Crystal	Space group	System	experimental value	Theory	Remark	Result
CdCu	Pm3̄m	+1% biaxial strain in the (001) plane	-	LAK	-	density of states within about 0.2 eV of the Fermi level 0.262 states/eV per atom; mean Fermi velocity 14.37 10⁵ m/s; mean in-plane stress, positive in tension 1.090 GPa
MnPSbTa	P3m1	at 2 GPa	-	r2SCAN+rVV10	-	calculated band gap 0.00 eV
marcasite-type FeSe₂	Pnnm	-	formation enthalpy = -109 kJ/mol (give or take 0.052, at 298 K)	SevenNet-l3i5+D3(BJ) (machine-learned potential)	-	energy of formation -0.48 eV per atom
HgK₂O₂	I4/mmm	+0.5% uniaxial strain along [110]	-	PBEsol	-	lowest optical phonon at the zone centre (negative if imaginary) 80.08 cm⁻¹; mean electronic relative permittivity 3.157; long-wavelength refractive index (mean over directions) 1.777
W3VS8	P-6m2	-	-	LDA	-	density of states within about 0.4 eV of the Fermi level 0.209 states/eV per atom; largest spin moment on one atom 0.002 μB
MgSb₂Si	Pna2₁	-	-	r2SCAN+D4	-	mean electron mass 0.37 electron masses
Sc3Al2N5	R-3m	-1.2% biaxial strain in the (0001) plane	-	PET-OMAD-S+D3(BJ) (machine-learned potential)	-	volume 9.6 Å³ per atom
ZrGeTi2O8	P3	at 8 GPa	-	r2SCAN	-	calculated band gap 4.95 eV
CGe₂PbSi₂	P3m1	on the lattice of SnSi2CGe2	-	PBEsol	-	mean distance to the nearest neighbour 2.209 Å; mean distance from the Pb site to its 4 nearest neighbours 2.613 Å
Mg₅O₇Sn₂	C2/m	-	-	optB86b-vdW	doubtful: it includes the strain energy of another functional's geometry	energy of formation -2.39 eV per atom
S₂Zr	P3̄m1	-	-	PBEsol	-	hole mass (harmonic mean over directions) 0.597 m_e
ZrTiSi2	Pmn21	-4.5% uniaxial strain along [010]	-	r2SCAN	-	longest distance from Ti to its first shell of neighbours 2.754 Å; mean transverse strain 1.285 %
Rh	P6₃/mmc	-	Rh (Fm-3m): volume = 13.75 Å³/atom (diffraction)	PBE	-	volume 14.1 Å³ per atom
O₂Zr	Pbcn	-	O2Zr (monoclinic, P21/c): smallest direct gap = 5.3 eV (electron energy loss spectroscopy)	HSE06@PBE	-	calculated smallest direct gap 6.202 eV
CsLaO₆Sn₂	I4̄2m	-	-	PBE	-	calculated band gap 0.43 eV
TiMoC2	P4/mmm	-	-	MACE-MPA-0 (machine-learned potential)	without LO-TO splitting	top optical phonon 511 cm⁻¹
C₂N₄Nb₃Zr₃	P4mm	-	-	PET-MAD-S 1.6 (machine-learned potential)	without LO-TO splitting	top optical phonon 607 cm⁻¹
CSn	P3m1	-	-	HSE03	-	calculated band gap 1.46 eV
NaLaTi2O6	I-42m	-2.25% uniaxial strain along [001]	-	PBE	-	volume 11.7 Å³ per atom
Na6ZnSn2	C2/m	-	volume = 28.26 Å³/atom (293 K, diffraction)	PET-OMat-S (machine-learned potential)	-	volume 29.0 Å³ per atom
Fe₆NiPt	P4/mmm	-0.5% uniaxial strain along [100]	-	EAM (force field)	-	volume 11.5 Å³ per atom
rock salt MgO	-	-	band gap = 7.5 eV (cubic)	r2SCAN	-	calculated band gap 5.63 eV
Mn₃O₄Tl	Fm3̄m	-	-	PBE+U	-	lattice constant a 9.684 Å
AlLa₂LuO₆	Cm	-	-	HSE06@PBE	-	calculated smallest direct gap 5.008 eV
C₂Ge₂Si₃Sn	Cm	+2% uniaxial strain along [100]	-	LDA	-	calculated band gap 0.00 eV
I₂NaTl	P4/mmm	-	-	PBEsol	without LO-TO splitting	top optical phonon 108 cm⁻¹
Cl₃K₅Te	P6̄2m	-	-	HSE06	-	calculated band gap 1.27 eV
orthorhombic ZnSiN2	Pna21	+0.5% uniaxial strain along [100]	-	HSE06@PBE	-	calculated band gap 4.87 eV
CuGeLi₂	F4̄3m	-	-	AM05	-	density of states within about 0.2 eV of the Fermi level 0.254 states/eV per atom; mean Fermi velocity 9.493 10⁵ m/s
CdMgO₆Sn₂	R3	+4.5% uniaxial strain along [0001]	-	PET-OMAD-S+D3(BJ) (machine-learned potential)	-	volume 12.2 Å³ per atom
3R-MoS2	R3m	+0.8% uniaxial strain along [11-20]	-	PBE+D3(BJ)	-	mean transverse strain -0.180 %
C₂CuInO₆	R3̄	+2.25% biaxial strain in the (0001) plane, other dimensions held	-	PBE	-	mean distance to the nearest neighbour 1.499 Å; shortest distance from In to its first shell of neighbours 2.225 Å; longest distance from In to its first shell of neighbours 2.225 Å